{"formula": "NaCl-type RbBr", "xc": "optB86b-vdW", "vL [km s⁻¹]": 2.68, "shear wave velocity [km s⁻¹]": 1.45, "T_Debye [K]": 130, "expt.": "longitudinal speed of sound 2.587 km/s (NaCl structure, polycrystal, derived from elastic constants and density, VRH average), transverse speed of sound 1.4 km/s (at 298 K), Debye temperature 131 K (calorimetric, limit T to 0 K)"}
{"formula": "Ca3Cr2Si3O12", "sg": "Ia-3d", "xc": "rev-vdW-DF2", "lattice parameter along the a axis [Å]": 12.029, "expt.": "a = 11.988 Å (garnet)"}
{"formula": "B2 MgLa", "xc": "revPBE", "V/N [Å3/atom]": 32.1, "expt.": "volume 31.05 Å³/atom (diffraction)"}
{"formula": "monoclinic Pb4B2O10S", "sg": "P2_1/c", "xc": "RPBE", "V/N [Å3/atom]": 16.9, "expt.": "volume 14.55 Å³/atom (294 K, diffraction)"}